{"formula": "orthorhombic alpha-copper(I) thiocyanate", "lab value": "CuSCN (rhombohedral beta-CuSCN, R3m): smallest direct gap 3.84 eV (film, UV-vis absorption)", "xc": "MS2", "calculated direct band gap [eV]": 2.51}